Cl2 Ti1 (Fmm2, orthorhombic), 2D sheet, 2L
functional: r²SCAN+D3(BJ)
electron affinity χ: 3.38 eV

orthorhombic antiperovskite Ba₃GeO, (100) face, 15.1 Å thick layer
functional: sX-LDA
electron affinity χ: 1.93 eV

RbCrI3 (C2/m), (100) surface, 20.4 Å film
functional: hybrid DFT (HSE06)
electron affinity χ: 3.07 eV

PtSSe (P-3m1), sheet, 4 layers
functional: rVV10
electron affinity χ: 4.56 eV

ordered InTe₀.₅Se₀.₅, neutral antisite tellurium on the selenium sublattice in a sheet, supercell size: 36 atoms
functional: DFT-PBEsol
remark: doubtful
electron affinity χ: 4.37 eV

Cd3 Se4 Sn1 (I4̄2m, tetragonal), (100) face, 6.2 Å thick layer
functional: N12
electron affinity χ: 4.42 eV

Au1 Cl1 Rb2 (R3̄m, rhombohedral), (101̄0) face, 6.8 Å thick layer
functional: DFT-PBEsol
electron affinity χ: 3.10 eV

Br6 Hg2 Na1 Rb1 (R3̄, rhombohedral), (112̄0) face, 10.7 Å thick layer
functional: PBEsol+D3
remark: doubtful: the cells may differ in a second way, such as a distortion that only some of them made, so their differences needn't come from the stated change
electron affinity χ: 4.02 eV

Ba1 F1 Sb1 Se2 (P2₁/c, monoclinic), 2D sheet, 1 ML
functional: r²SCAN+D3(BJ)
electron affinity χ: 4.12 eV

Br4 Ca1 K2 (C2/m, monoclinic), (100) face, 18.3 Å thick layer
functional: DFT (r2SCAN)
electron affinity χ: 1.31 eV

S1 Sb4 Se1 Te4 (Cm, monoclinic), 2D sheet, 2L
functional: LAK
remark: doubtful
electron affinity χ: 3.88 eV

Cd4 Hg1 S3 Te2 (Cm, monoclinic), (010) face, 4.3 Å thick layer
functional: BLYP
electron affinity χ: 3.07 eV

Br1 I2 La1 (P2₁/m, monoclinic), (001) face, 22.5 Å thick layer
functional: HSEsol+SOC
electron affinity χ: 3.58 eV

Mg2Pb3S3Se2 (R3m), (11-20) surface, 6.0 Å film
functional: DFT-PBEsol
electron affinity χ: 4.20 eV

alpha-UO₃ (P3̄m1, trigonal), (101̄0) face, 19.5 Å thick layer
functional: N12-SX
remark: doubtful: the step to a band edge, which was taken from another method's bands, may not hold here
electron affinity χ: 4.74 eV

Cd1 Pb1 S1 Te1 (R3m, rhombohedral), (112̄0) face, 4.2 Å thick layer
functional: HSE06@PBE
electron affinity χ: 3.17 eV

ordered Na₀.₈Li₀.₂I (Immm, orthorhombic), (100) face, 8.9 Å thick layer
functional: BEEF-vdW
electron affinity χ: 2.88 eV

MgCd2Hg2Se5 (I-4m2), (100) surface, 6.5 Å film
functional: hybrid DFT (HSE06)
electron affinity χ: 4.07 eV

Be1 Mg1 Se2 (Cm, monoclinic), (010) face, 5.8 Å thick layer
functional: r²SCAN+D3(BJ)-ATM
electron affinity χ: 3.25 eV

MgLaNO (Pca21), (100) surface, 8.5 Å film
functional: AM05
electron affinity χ: 1.35 eV

Br3 La1, film, in (0001) orientation,, with a thickness of about 11 Å
functional: hybrid DFT (HSE06)
electron affinity χ: 2.63 eV

monoclinic CsSnCl₃, (001) face, 23.0 Å thick layer
functional: hybrid DFT (HSE06)
electron affinity χ: 2.85 eV
experimental value: CsSnCl3 (Pm-3m): electron affinity 3.47 eV (film, IPES aligned with DFT DOS)

hexagonal TbH₃O₃, (0001) face, 7.0 Å thick layer
functional: DFT (r2SCAN)
electron affinity χ: 1.73 eV

SrS2O6 (R3), sheet, 1 layer
functional: N12-SX
electron affinity χ: 1.53 eV

GaCl (C2/m), sheet, 3 layers
functional: r²SCAN+D3(BJ)
electron affinity χ: 3.94 eV

ordered InSe₀.₇₅S₀.₂₅, substitutional antimony impurity at the selenium site (site 3 of 3) in a sheet, sublattice concentration 1/12
functional: HISS
remark: doubtful
electron affinity χ: 5.57 eV

Ba2 S3 Se1 Ti1 (Immm, orthorhombic), (010) face, 9.8 Å thick layer
functional: DFT (r2SCAN)
electron affinity χ: 3.84 eV

Cd4 Hg1 S3 Se2 (Imm2, orthorhombic), (010) face, 10.5 Å thick layer
functional: DFT-PBEsol
electron affinity χ: 4.68 eV

Mg2SiO4 (Fddd), (001) surface, 13.5 Å film
functional: SCAN+rVV10
electron affinity χ: 3.15 eV

As1 Ga1 In4 P4 (Imm2, orthorhombic), (100) face, 6.2 Å thick layer
functional: TM
electron affinity χ: 4.67 eV

Al3 B1 N1 P3 (Cm, monoclinic), (010) face, 8.7 Å thick layer
functional: vdW-DF3-opt2
electron affinity χ: 4.60 eV

MgPb3S4 (R-3m), (10-10) surface, 5.8 Å film
functional: hybrid DFT (HSE06)
electron affinity χ: 4.24 eV